crystal	space group	case	functional	remark	computed energy gap [eV]	measured
MoKRbCl4Br2	C2	+2.4% uniaxial strain along [001]	HISS	-	2.18	-
Pt3TaSe8	C2/m	+1.6% uniaxial strain along [001]	LDA	-	0.00	-
In2Si2O7	P2_1/m	-	HSE	-	4.16	-
CoNi4	R-3m	-	PBEsol+SOC	-	0.00	-
Ti4VS6Se4	P3m1	on the lattice of VSn4S6Se4	HISS	-	0.00	-
SnLa2SrO6	R3	R3 order with 71% unlike pairs	GGA-PBEsol	doubtful: a label or description may not fit the structure that was computed	3.40	-
Pb5Mg2S5Se2	R3m	-	HISS	-	0.73	-
BaCdAsF	P4/nmm	+1.5% uniaxial strain along [001], other dimensions held	DD-RSH-CAM	-	1.95	-
Mo4SiGe	Pmc2_1	-	HSE	-	0.00	-
HfVPtS6	Cm	-	BEEF-vdW	doubtful: the gap is so narrow that the bands may be crossed or inverted	0.08	-
AlGa6P3As4	Imm2	-	HSE	-	2.06	-
TaNa3F8	C2/c	-1% biaxial strain in the (100) plane	evGW0@r2SCAN	-	10.06	-
BiBa2Li2Sb	Imma	+1% biaxial strain in the (001) plane	HSE	-	0.76	-
AuGeSb	F-43m	+1% uniaxial strain along [110]	MS2	-	0.00	-
CuSr2O3	Immm	-1.5% biaxial strain in the (100) plane	GGA-PBEsol	-	0.00	unstrained CuSr2O3 (single-chain cuprate, Immm): band gap = 1.5 eV
AsS3F	Pc	-	HSE06+D3	-	2.62	-